Simulation summary

Formula, Symmetry, Theory, Volume per atom [Å³/atom], observed
KNaBaO2, P21/m, r2SCAN+rVV10, 18.7, -
FeO, C2/m, DFT (r2SCAN), 11.1, "FeO (R-3m): volume 10.04 Å³/atom (12 K, diffraction)"
Nb6PtCd, Pm-3, DFT (r2SCAN), 17.8, -
Na3Ga3SiSe8, P4/nbm, r2SCAN+rVV10, 24.2, -
KIr2HgPb5, I4/mcm, DFT (r2SCAN), 29.0, -
Ba2SeF2, I4/mmm, r2SCAN+rVV10, 24.0, -
Ba3Zn2(BO3)3F, Pnma, hybrid DFT (HSE06), 14.5, -
Ag3(SO4)4, P-1, DFT (r2SCAN), 14.1, -